DFT results

HSE06@PBE run on rhombohedral LaYAl2O6 [R32], +5.4% [1-100]/[0001] shear strain finished: calculated smallest direct gap = 5.769 eV
PW91 run on cubic K2PtBr6, (001) biaxial strain, ε_∥ = +3%, ε_⊥ = 0 finished: calculated smallest direct gap = 1.017 eV
PBE0@PBE run on monoclinic ordered Cs0.5Na0.5GeBr3 [Pm] finished: calculated smallest direct gap = 4.690 eV
GW (G0W0 from PBE) run on rutile GeO2 [P4_2/mnm], (001) biaxial strain, ε_∥ = +1%, ε_⊥ = 0 finished: calculated smallest direct gap = 3.354 eV [observed: unstrained GeO2 (rutile, P42/mnm): optical gap 5.35 eV (direct-allowed transition)]
HSE06@PBE run on monoclinic ordered Ge0.3Si0.7 [Cm], uniaxial ε_[010] = -2.4%, ε_⊥ = 0 finished: calculated smallest direct gap = 1.109 eV
r²SCAN run on monoclinic In4Ga2P3As3 [Cm] finished: calculated smallest direct gap = 0.649 eV
GW (G0W0 from PBEsol) run on rock-salt LiBr [Fm-3m] finished: calculated smallest direct gap = 7.240 eV [observed: band gap 7.6 eV]
PBEsol+D3(BJ) run on orthorhombic Al2B4N3P3 [Amm2] finished: calculated smallest direct gap = 1.271 eV